r2SCAN gives Cs4Rb2Cr2O7 (space group P2_1/c) a magnetic moment of 0.00 Bohr magnetons per atom. SevenNet-0 (machine-learned potential) gives Au3CuSn4 (space group C2/m) (-1% isotropic strain within the (001) plane) an energy relative to the unstrained structure of 0.598 meV atom⁻¹ and a mean in-plane stress σ_∥ (positive = tensile) of -0.438 GPa. PBEsol gives Sr2SnTiO6 (space group Fm-3m) (at 10 GPa) a mean atomic volume of 12.0 Å³/atom. PBEsol predicts that B2 TiPd (space group Pm-3m) has a mean atomic volume of 15.3 Å³/atom. In experiments on it, the volume is 16.08 Å³/atom (diffraction).